Calculated properties

PET-OMat-S (machine-learned potential) predicts that cubic caesium silver antimony bromide ((001)-plane biaxial strain: -1%) has a volume per atom of 36.5 Å³ per atom.

SevenNet-0 (machine-learned potential) gives Pb7S4Se3 in R-3m (-2% [11-20] uniaxial strain) a volume per atom of 28.2 Å³ per atom.

DFT (PBEsol) gives Mg6S3SeTe2 in Pmm2 a volume per atom of 26.3 Å³ per atom.

r2SCAN meta-GGA gives B1 lead monoselenide a volume per atom of 29.4 Å³ per atom. In experiments on it, the volume is 28.67 Å³/atom (298 K, diffraction).

DFT (PBEsol) predicts that RbKMg2F6 (rubidium potassium magnesium fluoride) in P4/mmm ((001)-plane biaxial strain: -1.6%) has a volume per atom of 12.7 Å³ per atom.

PET-OMat-S (machine-learned potential) gives MnFe2Co3 in P4/mmm a volume per atom of 11.0 Å³ per atom.

DFT (PBE) predicts that CaCuOS in Pmmm has a volume per atom of 16.8 Å³ per atom.

DFT (PBE) gives ordered Mg0.75Zn0.25O in P4/mmm a volume per atom of 9.7 Å³ per atom.

PW91 predicts that cubic perovskite lead(II) zirconate has a volume per atom of 14.5 Å³ per atom. In experiments on PbZrO3 (Pbam), the volume is 14.27 Å³/atom (100 K, diffraction).

MACE-MPA-0 (machine-learned potential) gives CaBi2O6 (calcium bismuth oxide) in P42/mnm a volume per atom of 14.9 Å³ per atom.

SevenNet-l3i5 (machine-learned potential) gives BF4InSe in F-43m a volume per atom of 15.1 Å³ per atom.

PET-MAD-S 1.6 (machine-learned potential) predicts that ordered Zr0.5Ti0.5O2 in Pmn21 (+1% [100] uniaxial strain) has a volume per atom of 19.0 Å³ per atom.

r2SCAN meta-GGA gives LuYSc2O6 in R32 a volume per atom of 12.4 Å³ per atom.

rev-vdW-DF2 predicts that FeTaS4 (iron tantalum sulfide) in P-6m2 ((0001)-plane biaxial strain: +4.5%) has a volume per atom of 18.9 Å³ per atom.

DFT (PBEsol) predicts that sodium metaniobate in R3m (+1.6% [0001] uniaxial strain) has a volume per atom of 12.4 Å³ per atom. Measurements on unstrained NaNbO3 (Pbcm) find a volume of 11.92 Å³/atom (diffraction).

DFT (PBEsol) gives ordered Ge1.5Si1.5N4 in P-6 ((0001)-plane biaxial strain: +2%) a volume per atom of 11.9 Å³ per atom.

DFT (PBE) gives Lu2InGaO6 (lutetium indium gallium oxide) in P-3m1 a volume per atom of 13.5 Å³ per atom.

GFN1-xTB (tight binding) predicts that HfTi3N4 in C2/m (+1.2% biaxial strain in the (100) plane) has a volume per atom of 9.6 Å³ per atom.

GFN1-xTB (tight binding) gives elemental rhodium in P63/mmc a volume per atom of 14.3 Å³ per atom. As measured, Rh (Fm-3m) has a volume of 13.75 Å³/atom (diffraction).

MACE-MPA-0 (machine-learned potential) predicts that InAl2N3 (indium aluminum nitride) in P3m1 has a volume per atom of 12.2 Å³ per atom.

rigid-ion Morse (force field) gives MgZnGe2O6 in R3 (-0.8% uniaxial strain along [0001]) a volume per atom of 9.8 Å³ per atom.

PET-OMat-S (machine-learned potential) predicts that La3Ti2CoO9 (lanthanum titanium cobalt oxide) in P4/mmm (under an applied pressure of 16 GPa) has a volume per atom of 11.3 Å³ per atom.

GFN1-xTB (tight binding) predicts that rutile TiO2 in P42/mnm (+2.4% biaxial strain in the (110) plane) has a volume per atom of 9.6 Å³ per atom. In experiments on unstrained TiO2 (P42/mnm), the volume is 10.41 Å³/atom (diffraction).

DFT-LDA gives InGa2PAs2 in Imm2 (-2% biaxial strain in the (001) plane) a volume per atom of 22.7 Å³ per atom.

DFT (PBE) gives the Sn-Cu-Au compound Sn4CuAu3 in P-3m1 ((0001)-plane biaxial strain: +2%) a volume per atom of 23.3 Å³ per atom.

DFT (PBE) gives GdAgS2 (gadolinium silver sulfide) in R3m a volume per atom of 27.0 Å³ per atom. As measured, GdAgS2 (P21) has a volume of 22.65 Å³/atom (diffraction).

PBE+D3(BJ) gives monoclinic indium(II) selenide a volume per atom of 25.7 Å³ per atom.

DFT (PBEsol) predicts that potassium trifluoromanganate in P4/mmm has a volume per atom of 14.5 Å³ per atom. In the lab, KMnF3 (Pm-3m) shows a volume of 14.70 Å³/atom (298 K, diffraction).

MACE-MPA-0+D3(BJ) (machine-learned potential) predicts that scandium orthoaluminate in R32 has a volume per atom of 10.1 Å³ per atom. Measurements on ScAlO3 (Pnma) find a volume of 9.30 Å³/atom (283 K, diffraction).

DFT (PBEsol) gives GePt2SiTi2 in P-4m2 ((001)-plane biaxial strain: -0.75%) a volume per atom of 16.8 Å³ per atom.

r2SCAN meta-GGA gives titanium in Im-3m a volume per atom of 17.2 Å³ per atom. When Ti (Im-3m) is measured, the volume is 17.68 Å³/atom (298 K, diffraction).

PET-OMat-S (machine-learned potential) gives GeSb2SnTe5 in Cm (+1% [001] uniaxial strain) a volume per atom of 33.9 Å³ per atom.